monoclinic WMoSeTe₃ (space group No. 12), 2D form, 2 layers by rev-vdW-DF2 => ionization potential (IP) 4.75 eV
W6RhPt (space group P4/mmm), Ga substituting for Pt, 1 in 4 by PBE => mean density of states in a window of roughly ±0.4 eV centred on EF 0.771 states/eV per atom
rhombohedral WSSe (space group No. 160), 2D form, 1 layer by LAK (remark: doubtful) => ionization potential (IP) 5.16 eV
phenacite-type Ge₃N₄ by optB88-vdW => calculated E_gap 1.67 eV
half-Heusler MgCuBi (space group F-43m), Sn substituting for Bi, 1 in 8 by PET-OMat-S (machine-learned potential) => substitutional energy -0.31 eV
cubic Rb₂NiF₆(110) surface (space group No. 225), 8.9 Å film by PET-OMAD-S (machine-learned potential) => surface energy σ 0.17 J/m2
rutile-type RuO₂(001) surface, 10.8 Å film by PBEsol => surface energy σ 1.97 J/m2
ordered AlSe₀.₅S₀.₅, neutral V_{Al} (next to 1 Al and 3 Se) in a sheet, 36-atom cell by LDA (remark: doubtful) => net μ_spin per cell 0.000 Bohr magnetons, max. atomic spin moment ms 0.000 Bohr magnetons
BiSbTe (space group P3m1), (11-20) surface, 4.4 Å film by PBE => workfunction 4.13 eV
tetragonal MgMnGe (space group No. 129) by SevenNet-0 (machine-learned potential) => V/N 16.2 Å3/atom [observed: volume = 17.14 Å³/atom (diffraction)]
monoclinic InGa₂Se₂S (space group No. 8), 2D form, 1 layer by r2SCAN+rVV10 (remark: doubtful: it includes the strain energy of another functional's geometry) => formation enthalpy -0.64 eV per atom
trigonal Ag₂F (space group No. 164), B_{F}, 1 in 9 by WC => mean density of states in a window of roughly ±0.4 eV centred on EF 0.176 states/eV per atom
Ga4TeSe2S (space group P3m1), neutral S interstitial, 32-atom cell, from the pure elements by r2SCAN+D4 (remark: doubtful: it includes the strain energy of another functional's geometry) => formation energy E_f 0.88 eV
PdAl2 (space group Fm-3m), (311) surface, 7.1 Å film by LDA => workfunction 4.63 eV
monoclinic Ge₅SSeTe₃ (space group No. 8) by SevenNet-l3i5 (machine-learned potential) => formation enthalpy -0.14 eV per atom
HfO2, (100) film, about 8 Å thick by PBE => electron affinity χ 3.03 eV
monoclinic PdPt₃GeSi₃ (space group No. 6) by PBEsol => ρ 11.67 g/cc, average nearest-neighbor distance 2.432 Å, unit-cell edge length a 5.611 Å, b-axis lattice constant 3.589 Å, c 5.996 Å, conventional unit-cell parameter β 90.13 deg
trigonal WSTe (space group No. 164), 2D form, 2 layers by HSE06@PBE => calculated E_gap 0.92 eV
Cd12S9TeSe2 (space group P31m) by r2SCAN => conduction-band effective mass 0.13 m0
Cs2NaAlCl6 (space group Fm-3m), neutral Cs vacancy, 30-atom cell by PBEsol => average outward displacement of the defect's nearest neighbors 0.034 Å, maximum atomic displacement in the host lattice 0.102 Å
cubic V₃WC₄ (space group No. 221), B_{C} (next to 6 V), 25% B by PBEsol => mean density of states in a window of roughly ±0.4 eV centred on EF 0.523 states/eV per atom
B1 NaI(110) surface, 4.5 Å film by PBEsol => average nearest-neighbor distance 3.016 Å, separation of the film's two opposite outermost atomic planes 2.549 Å, minimum distance between any two atoms 3.016 Å
hexagonal Sr₆AlGaN₆ (space group No. 174), neutral Hᵢ, 28-atom cell by PW91 => calculated widest gap in the density of states around EF 0.426 eV, calculated E_gap (HOMO-LUMO) 0.000 eV
tetragonal SrCu₂Sb₂(100) surface (space group No. 129), 9.0 Å film by PET-OMat-S (machine-learned potential) => surface energy σ 0.52 J/m2
orthorhombic In₂O₃(010) surface (space group No. 60), 8.4 Å film by PBE => electron affinity χ 6.01 eV [observed: In2O3 (Ia-3): electron affinity = 4.5 eV]
tetragonal Cs₂Pb₂I₅Br (space group No. 139) by PBE+D3(BJ) => calculated E_gap 1.41 eV
MgZnGe2O6 (space group C2/c) by PBE => formation enthalpy -1.85 eV per atom
tetragonal CaCrO₄ (space group No. 141) by r2SCAN => unit-cell edge length a 7.260 Å, c 6.279 Å, ρ 3.133 g/cc, average nearest-neighbor distance 1.776 Å, average nearest-neighbor distance around Cr (CN = 4) 1.654 Å [observed: a = 7.26, c = 6.35 Å (H0_3 type), density = 3.12 g/cm³]
delta′-NbN (space group P63/mmc) by LAK => mean density of states in a window of roughly ±0.4 eV centred on EF 0.169 states/eV per atom
tetragonal Fe (space group No. 139), neutral Cᵢ, 32-atom cell by PBE => maximum atomic displacement in the host lattice 0.143 Å
orthorhombic TiCoPtAl (space group No. 47), Ni_{Pt}, 25% Ni by PBEsol => mean density of states in a window of roughly ±0.4 eV centred on EF 0.875 states/eV per atom, spin polarization near EF 6.60 %, net μ_spin per cell 2.904 Bohr magnetons, max. atomic spin moment ms 0.648 Bohr magnetons
trigonal In₂GaAsSb₂ (space group No. 156), Zn_{In} (next to 3 As and 1 Sb), 1 in 8 by PBE => unit-cell edge length a 4.437 Å, c 11.01 Å, mean distance between the dopant and its 4 nearest neighbours 2.592 Å, per-atom volume change ΔV/V0 -2.334 %